Computed values

According to r²SCAN+rVV10, tetragonal TlF in P4/nmm, #129 (at a pressure of 2 GPa) has a volume of 19.1 Å³ per atom. When TlF (P4/nmm) at ambient pressure is measured, the volume is 21.91 Å³/atom (diffraction).
According to PBEsol, trigonal GaAlBAs<sub>3</sub> in P3m1, #156 (at a pressure of 7.5 GPa) (remark: without LO-TO splitting) has a top optical phonon of 663 cm⁻¹.
At the PBEsol level, RbBrF2 in R-3m (remark: without LO-TO splitting) shows a top optical phonon of 457 cm⁻¹.
At the PBEsol level, orthorhombic Sr<sub>2</sub>RhZn in Amm2, #38 shows a lowest optical phonon at the zone centre (negative if imaginary) of 76.74 cm⁻¹, an electron-phonon coupling constant λ of 0.217 and an electrons' mean free path at 300 K of 9.638 nm.
At the MACE-MPA-0 (machine-learned potential) level, orthorhombic Cs<sub>2</sub>NaInBr<sub>3</sub>Cl<sub>3</sub> in Fmm2, #42 shows an elastic Debye temperature of 162.1 K.
At the r2SCAN level, TiMoNbIr in F-43m (on the lattice of TiTaNbIr) shows a mean distance to the nearest neighbour of 2.758 Å and a mean distance from the Mo site to its 8 nearest neighbours of 2.758 Å.
At the PET-OMAD-S+D3(BJ) (machine-learned potential) level, trigonal SnPbS<sub>4</sub> in P3m1, #156 ((1,1) superlattice) shows a volume of 21.5 Å³ per atom.
According to r2SCAN, trigonal B<sub>4</sub>P<sub>2</sub>AsSb in P3m1, #156 has a volume of 13.7 Å³ per atom.